Computed values

With HSE12s+SOC, we obtain for the Sr-Y-Al compound SrYAl$_{4}$ (F$\bar{4}$3m) (+1% (110) biaxial strain, out-of-plane dimension fixed) a N(E) within ~0.2 eV of E$_{F}$ of 0.477 states/eV per atom, an E$_{strained}$ − E$_{unstrained}$ of 2.169 meV per atom and a mean in-plane stress (negative in compression) of 1.583 GPa.
Calculations on NiAs-type BaO (P6$_{3}$/mmc) with HSE06 yield a computed E$_{g}$ of 3.77 eV. In experiments on BaO (Fm-3m), the band gap is 3.8 eV.
With PBEsol, we obtain for infinite-layer FeCaO$_{2}$ (P4/mmm) (cell parameters taken from CaCuO$_{2}$) (remark: without LO-TO splitting) a highest phonon wavenumber at q = 0 (without LO–TO splitting) of 571 cm^-1.
With OFR2, we obtain for TiCa$_{2}$GeO$_{6}$ (Fm$\bar{3}$m) a directionally averaged hole effective mass (harmonic mean) of 1.082 mₑ.
Calculations on Cr3N2 (R-3m) with PBEsol (remark: doubtful) yield an enthalpy of formation of -0.41 eV per atom.
With PBEsol, we obtain for the calcium magnesium oxide Ca$_{3}$MgO$_{4}$ (Cmmm) (uniaxial strain ∥ [001]: +1.6%, transverse dimensions constant) (remark: without LO-TO splitting) a highest phonon wavenumber at q = 0 (without LO–TO splitting) of 512 cm^-1.
With PBEsol, we obtain for the beryllium copper tin arsenide BeCuSn$_{2}$As$_{4}$ (I$\bar{4}$2m) a cell volume per atom of 22.7 Å³/atom.
With HSE06, we obtain for the manganese sulfide MnS$_{2}$ (P$\bar{3}$m1) a largest local magnetic moment (spin contribution) of 3.391 Bohr magnetons. Experimentally, MnS2 (Pa-3) has an ordered moment of 5 μB (for Mn, 4.2 K).
With WC, we obtain for the iridium oxide IrO$_{2}$ (P4$_{2}$/mnm) a cell volume per atom of 10.5 Å³/atom. Measurements on it find a volume of 10.68 Å³/atom (diffraction).
Calculations on Ga$_{2}$CuIr$_{2}$VTi$_{2}$ (P$\bar{4}$m2) with PBEsol yield an elastic stiffness coefficient c$_{13}$ of 178.6 GPa, an elastic stiffness coefficient c$_{33}$ of 244.7 GPa, an elastic stiffness coefficient c$_{44}$ of 121.5 GPa, a largest local magnetic moment (spin contribution) of 1.648 Bohr magnetons, a ν$_{H}$ of 0.331 and a polycrystalline longitudinal sound velocity of 5.250 km/s.
Calculations on the Hf-Mo-Pd compound Hf$_{4}$MoPd (P4/mmm) with PBEsol yield a K$_{0}$ of 144 GPa.
With LDA (VWN), we obtain for WHfS3Se (P3m1) a computed E$_{g}$ of 0.00 eV.
Calculations on the lanthanum titanium indium oxide La$_{2}$TiInO$_{6}$ (R$\bar{3}$) with LDA+U yield a magnetic moment per atom of 0.10 Bohr magnetons per atom.
Calculations on wurtzite InN (ε_[11$\bar{2}$0] = -1.6%, uniaxial) with HSE06 yield a computed E$_{g}$ of 0.69 eV. Experiment gives unstrained InN (P63mc) a band gap of 0.7 eV (300 K, direct).
With PBEsol, we obtain for the indium gallium aluminum antimonide InGa$_{2}$Al$_{2}$Sb$_{5}$ (Cm) a K$_{0}$ of 50 GPa.
Calculations on MgHg3Te4 (P-43m) with LDA yield a cell volume per atom of 33.3 Å³/atom.